How well do first-principles methods describe beta-VO(PO4)?

Volume. Calculations give 12.57 Å³/atom with hybrid DFT (HSE06), 11.9 Å³/atom with DFT (r2SCAN), 11.55 Å³/atom with r2SCAN+rVV10 and 11.9 Å³/atom with r2SCAN+U. In the lab it is 11.87 Å³/atom (diffraction).